{"formula": "cubic perovskite PbSnO3", "sg": "Pm-3m", "xc": "HSE06@PBE", "calculated lowest direct bandgap [eV]": 3.830, "experiment": "PbSnO3 (Fd-3m): band gap 2.8 eV (powder, UV-vis diffuse reflectance)"}
{"formula": "trigonal S₅SeSn₃", "sg": "P3m1", "case": "-2.25% equibiaxial strain in (0001)", "xc": "GW (G₀W₀@PBE)", "calculated lowest direct bandgap [eV]": 1.907}
{"formula": "trigonal Ge₂HfO₈Si", "sg": "P3", "xc": "DFT-PBEsol", "calculated lowest direct bandgap [eV]": 4.293}
{"formula": "tetragonal LaO₄RbTi", "sg": "I4mm", "case": "-1.6% equibiaxial strain in (100)", "xc": "DFT-PBEsol", "calculated lowest direct bandgap [eV]": 2.521}
{"formula": "trigonal AsGa₂P", "sg": "P3m1", "case": "+1.6% uniaxial deformation along [0001], cell otherwise fixed", "xc": "HSE06@PBE", "calculated lowest direct bandgap [eV]": 1.610, "experiment": "GaP0.5As0.5 (alloy, F-43m): smallest direct gap 2.04 eV (polycrystal, 1e+17 carriers per cm³, 300 K, electroreflectance)"}
{"formula": "BaSnHf2O6", "sg": "Pmm2", "case": "+1.6% biaxial strain in the (001) plane", "xc": "DFT-PBEsol", "calculated lowest direct bandgap [eV]": 3.015}
{"formula": "hexagonal PbTe", "sg": "P6₃/mmc", "case": "-1.5% equibiaxial strain in (0001)", "xc": "GW (G₀W₀@PBE)", "remark": "doubtful: the step to a band edge, which was taken from another method's bands, may not hold here", "calculated lowest direct bandgap [eV]": 0.480, "experiment": "unstrained PbTe (rocksalt, Fm-3m): smallest direct gap 0.32 eV (300 K)"}
{"formula": "monoclinic Ge₂N₈Si₃Sn", "sg": "Pm", "case": "-1% axial strain in the [001] direction", "xc": "HSE06@PBE", "calculated lowest direct bandgap [eV]": 3.868}
{"formula": "In3Ga5Te3Se5", "sg": "P3m1", "xc": "r2SCAN+D3(BJ)", "calculated lowest direct bandgap [eV]": 0.251}
{"formula": "cubic Li3Bi", "sg": "Fm-3m", "case": "-1.5% uniaxial strain along [111]", "xc": "GW (G₀W₀@PBE)", "calculated lowest direct bandgap [eV]": 1.898}
{"formula": "GeSi3", "sg": "C2/m", "case": "-0.75% uniaxial strain along [100]", "xc": "WC", "calculated lowest direct bandgap [eV]": 0.798}
{"formula": "beta-Mo₂O₈Zr", "xc": "HSE06@PBE", "calculated lowest direct bandgap [eV]": 4.678}